Computed values

Ba3P2O2Se6 (P-3m1) | evGW0@r2SCAN | calculated energy band gap: 2.80 eV
GeBi2Te4 (I-4m2) | HSE06 | calculated energy band gap: 0.21 eV [lab value: GeBi2Te4 (R-3m): band gap 0.2 eV]
Ge3SSe3Te2 (P3m1), -3.6% biaxial strain in the (0001) plane | mBEEF | calculated energy band gap: 0.00 eV
Ti3MoCo2Si3 (Amm2), -2% (001) biaxial strain | HSEsol+SOC | calculated energy band gap: 0.00 eV